Ti3CN2 [Immm] (-0.8% equibiaxial strain in (001)) was studied in PET-OMAD-S (machine-learned potential), where its ΔE vs. the undeformed cell equals 2.185 meV/atom and its average of the two in-plane principal stresses (tension taken as positive) equals -4.721 GPa.
Within PBE, a sheet of Sb2SSeTe (biaxial strain ε∥ = +1.5%) is found to have an avg. NN distance rNN of 2.892 Å, a thickness excluding van der Waals radii of 6.778 Å, a distance from tellurium to the closest atom in its first coordination shell of 2.995 Å and a largest Te–ligand distance in the first coordination shell of 2.995 Å.
Sc2GaN3 [I4/mmm] was studied in LDA, where its computed minimum vertical band gap equals 0.362 eV.
LiInSn2O6 [Pmm2] was studied in MACE-MPA-0 (machine-learned potential), where its enthalpy of formation equals -1.6 eV per atom.
Within AM05, FePtNi2 [Pmmm] (+2.4% equibiaxial strain in (001)) is found to have a magnetization M of 1.1 μB per atom.
ordered Mg0.5Zn0.5O [C2/m] was studied in PBEsol (remark: doubtful: it relaxed to a cell whose proportions differ from the given one's by over 8%), where its mh* (harmonic average over directions) equals 1.063 m₀.
Within r2SCAN, cesium lead tribromide (CsPbBr3) [Pm-3m] (in the CsPbI3 lattice) is found to have an avg. NN distance rNN of 3.437 Å and a ⟨dNN⟩ (Br site, 2-fold coordination) of 3.174 Å.
ordered NbS0.5Se1.5 [P-6m2] was studied in PBE+D3(BJ), where its density ρ equals 6.114 g/cm^3, its avg. NN distance rNN equals 2.551 Å, its a-axis lattice constant equals 3.395 Å, its c lattice constant equals 24.74 Å and its ⟨dNN⟩ (Nb site, 6-fold coordination) equals 2.563 Å.
TiMo2ReS8 [P3m1] was studied in PBE+D3(BJ), where its enthalpy of formation equals -0.9 eV per atom.
Within PET-OMAD-S (machine-learned potential), W3GeSi5 [Cm] is found to have a compression modulus of 210 GPa.
Within r2SCAN, Sr2CaFeO4 [Pmmm] is found to have a magnetization M of 0.5 μB per atom.
ZnGeN2 [P-6m2] (at 0.5 GPa) was studied in PBE+D3(BJ), where its near-Fermi-level density of states (DOS, window half-width ≈ 0.2 eV) equals 0.396 states/eV per atom.
Within PBE, ordered Ca0.5Sr0.5HfO3 [Pmm2] is found to have a computed electronic band gap of 3.7 eV.
Within PBE, LaTiAl2O6 [R32] (on the lattice of LaYAl2O6) is found to have a near-Fermi-level density of states (DOS, window half-width ≈ 0.2 eV) of 0.310 states/eV per atom, a spin polarization around the Fermi energy of 100 % and a max. atomic spin moment ms of 0.756 μ_B.
ordered AuGa1.75Al0.25 [Amm2] was studied in PET-OMat-S (machine-learned potential), where its minimum optical phonon frequency ω_min at the Γ point (imaginary modes negative) equals 38.44 cm⁻¹.
Within LDA+SOC, LaPt3B [P6/mmm] (+1.6% biaxial strain in the (0001) plane) is found to have a computed electronic band gap of 0.0 eV.
As measured, ZnTe (P63mc) has a band gap of 2.3 eV (nanostructure, micro-photoluminescence of single nanowires at room temperature). Within GW (G0W0 from PBE), hexagonal zinc telluride [P63mc] is found to have a computed electronic band gap of 2.3 eV.
Within PET-MAD-S 1.6 (machine-learned potential), TaVS5 [Cmmm] (remark: without LO-TO splitting) is found to have an ω_max(Γ) of 545 cm⁻¹.
Within PBEsol, Ta2Co [I4/mcm] is found to have a near-Fermi-level density of states (DOS, window half-width ≈ 0.2 eV) of 0.824 states/eV per atom, a Drude ħω_p (rms average over x, y and z) of 3.737 eV, an in-plane Drude plasma frequency of 3.772 eV, a free-carrier plasma energy in the c direction of 3.666 eV, a direction-averaged ρλ of 12.45 10⁻¹⁶ Ω m² and a ρ0λ within the basal plane of 12.38 10⁻¹⁶ Ω m².
Within PBE, niobium arsenide (NbAs) [I41md] (remark: doubtful) is found to have a Voigt–Reuss–Hill shear modulus of 71.22 GPa, an E_VRH of 186.2 GPa, a single-crystal elastic constant C11 of 257.8 GPa, a single-crystal elastic constant C12 of 144.8 GPa, a single-crystal elastic constant C13 of 117.9 GPa and a single-crystal elastic constant C33 of 196.9 GPa.
Fe2Co3Cu3 [P-4m2] was studied in EAM (force field), where its compression modulus equals 129 GPa.
Within HSEsol, ordered Zr0.75Ti0.25S2 [Pmm2] is found to have a computed electronic band gap of 1.3 eV.
MnFe2Co [P3m1] was studied in PBEsol, where its a-axis lattice constant equals 2.433 Å, its c lattice constant equals 7.734 Å, its density ρ equals 9.445 g/cm^3 and its avg. NN distance rNN equals 2.380 Å.
LiGaC [P63/mmc] was studied in PBE, where its minimum optical phonon frequency ω_min at the Γ point (imaginary modes negative) equals -43.78 cm⁻¹, its orientationally averaged electronic relative permittivity εr,∞ equals 11.24 and its zero-frequency electronic refractive index (directional average) equals 3.352.